Simulation summary

We ran r2SCAN on Cu2SiTe2Se [Cmc21] and found that its formation energy per atom is -0.16 eV/atom.

As measured, HfSiO4 (I41/amd) has a formation enthalpy of -2050 kJ/mol (powder, 298 K, drop solution calorimetry). When zircon-type HfSiO4 is calculated with r2SCAN, the formation energy per atom is -3.47 eV/atom.

When Ge3Sb2O9 [P63/m] is calculated with r2SCAN, the formation energy per atom is -1.65 eV/atom.

We ran r2SCAN on CaHf2N2 [R-3m] and found that its formation energy per atom is -1.41 eV/atom.

When CrTaO4 [P-421m] is calculated with r2SCAN, the formation energy per atom is -2.84 eV/atom.

When Sr3Ni3GeP2 [Cmc21] is calculated with r2SCAN, the formation energy per atom is -0.85 eV/atom.

When Ag2Pd2O7 [Pmmm] is calculated with r2SCAN, the formation energy per atom is -0.19 eV/atom.

When ordered Hg0.25Zn0.75Te [P3m1] is calculated with r2SCAN+rVV10, the formation energy per atom is -0.42 eV/atom.

We ran r2SCAN on Ni2VPb intermetallic [Cmmm] and found that its formation energy per atom is 0.00 eV/atom.

When Zn3Ga6SnGe2As3P9 [Cm] is calculated with PBEsol, the formation energy per atom is -0.28 eV/atom.

When Ni2ZnGa intermetallic [P4/mmm] is calculated with r2SCAN, the formation energy per atom is -0.32 eV/atom.

When ordered Zr0.0625Ti0.9375O2 [I-4m2] is calculated with r2SCAN, the formation energy per atom is -3.34 eV/atom.

When the sodium ruthenium iridium germanide Na4RuIr3Ge4 [P-42m] is calculated with r2SCANh, the formation energy per atom is -0.39 eV/atom.

When LaInN2 [Pna21] is calculated with HSEsol, the formation energy per atom is -0.70 eV/atom.

When the iron tungsten sulfide FeW17S36 [Amm2] is calculated with r2SCAN+rVV10, the formation energy per atom is -0.85 eV/atom.

We ran r2SCAN on the copper oxide Cu11O3 [C2/c] and found that its formation energy per atom is -0.26 eV/atom.

We ran r2SCAN on Zr2Ta4InC4Sb [P3m1] and found that its formation energy per atom is -0.66 eV/atom.

When Rb2Si2O5 (phase not stated) is measured, the formation enthalpy is -589.3 kcal/mol (298 K). When Rb2Si2O5 [Ibam] is calculated with r2SCAN, the formation energy per atom is -2.67 eV/atom.

When WIr6 [P63/m] is calculated with r2SCAN, the formation energy per atom is -0.15 eV/atom.

In experiments on K2Si4O9 (phase not stated), the formation enthalpy is -4315.8 kJ/mol (298 K). We ran r2SCAN on K2Si4O9 [P-1] and found that its formation energy per atom is -2.84 eV/atom.

When In2SeS2 [Cc] is calculated with r2SCAN+rVV10, the formation energy per atom is -0.71 eV/atom.

We ran r2SCAN on kuramite Cu3SnS4 and found that its formation energy per atom is -0.44 eV/atom.

We ran r2SCAN on CoGa(BO3)2 [R-3] and found that its formation energy per atom is -2.11 eV/atom.

When ordered Ba0.5Ca0.5Ir2 [P-3m1] is calculated with r2SCAN, the formation energy per atom is -0.30 eV/atom.